DFT results

According to PBE, ordered AlSb₀.₅P₀.₅ (R-3m) has an E_form of -0.14 eV atom⁻¹.
According to PBEsol, Al3N2P (Imm2) has an E_form of -1.01 eV atom⁻¹.
According to PBEsol, LaRhGe₃ (I4mm) has an E_form of -0.82 eV atom⁻¹.
According to PBE+D3(BJ), MgCuO2 (R3m) (remark: doubtful: it includes the strain energy of another functional's geometry) has an E_form of -1.48 eV atom⁻¹.
According to PBEsol, YPtP (F-43m) has an E_form of -1.08 eV atom⁻¹.
At the PBEsol level, PbAg₂S₂ (P-3m1) shows an E_form of -0.22 eV atom⁻¹.
According to LDA, ZrPt2Si2 (I4/mmm) has an E_form of -0.87 eV atom⁻¹.
At the WC level, ZrWAlC (P6₃mc) shows an E_form of -0.45 eV atom⁻¹.
According to revPBE, PbCdSe2 (R-3m) has an E_form of -0.56 eV atom⁻¹.
At the r²SCAN level, Ta₂VN₃ (P-62m) shows an E_form of -1.31 eV atom⁻¹.
At the PBE level, ordered La₃Al₀.₅In₀.₅N (Fm-3m) shows an E_form of -0.82 eV atom⁻¹.
According to PBE, WZrTi₂N₂ (Amm2) (remark: doubtful: it includes the strain energy of another functional's geometry) has an E_form of -1.12 eV atom⁻¹.
According to LDA, HfNb2N3 (I4/mmm) has an E_form of -1.68 eV atom⁻¹.
At the r2SCAN+D3(BJ) level, TiNbCAs (P4/mmm) shows an E_form of -0.34 eV atom⁻¹.
According to SevenNet-l3i5 (machine-learned potential), Nb₂CGa MAX phase has an E_form of -0.55 eV atom⁻¹.
At the PET-OMat-S (machine-learned potential) level, AgCuIn₂ (P-3m1) shows an E_form of 0.03 eV atom⁻¹.
According to PBEsol, ordered MoAs₀.₅P₀.₅ (P-6m2) has an E_form of -0.53 eV atom⁻¹.
At the PBE level, Mg₂H₃F (Imma) shows an E_form of -1.00 eV atom⁻¹.
At the r²SCAN level, W7Ta (Pm-3) shows an E_form of 0.12 eV atom⁻¹.
At the PBE level, Ba3PbSe4 (Pm-3m) shows an E_form of -1.69 eV atom⁻¹.
According to SevenNet-0 (machine-learned potential), RuAgRh₂ (P3m1) has an E_form of 0.23 eV atom⁻¹.
According to r²SCAN, GeC₇ (P-43m) has an E_form of 0.73 eV atom⁻¹.
At the LDA level, RhCuAl₂ (P4/mmm) shows an E_form of -0.65 eV atom⁻¹.
According to PET-OMAD-S (machine-learned potential), WVSi4 (P4/mmm) has an E_form of -0.49 eV atom⁻¹.
At the PBEsol level, TiSiO₄ (F-43m) shows an E_form of -2.96 eV atom⁻¹.
At the vdW-DF-C09 level, MgZn2Te3 (I-4m2) shows an E_form of -0.43 eV atom⁻¹.
At the MACE-MPA-0 (machine-learned potential) level, rock-salt HfN shows an E_form of -1.82 eV atom⁻¹. Experiment gives HfN (Fm-3m) a formation enthalpy of -373.6 kJ/mol (298 K, Kubaschewski thermochemical tables).
At the r2SCAN+D3(BJ) level, HfTiGe (R3m) shows an E_form of -0.20 eV atom⁻¹.
According to PBE, Pt₃Ga (I4/mcm) has an E_form of -0.45 eV atom⁻¹. Measurements on Pt3Ga (Pm-3m) find a formation enthalpy of -165 kJ/mol (powder, direct synthesis calorimetry at 1373 K).
At the vdW-DF level, ScYN₂ (P4/nmm) (remark: doubtful: it includes the strain energy of another functional's geometry) shows an E_form of -2.06 eV atom⁻¹.
According to PET-OMAD-S (machine-learned potential), Y₂MgB₆ (R-3m) has an E_form of -0.44 eV atom⁻¹.
According to PBEsol, ZrAgCuAl (P4mm) has an E_form of -0.21 eV atom⁻¹.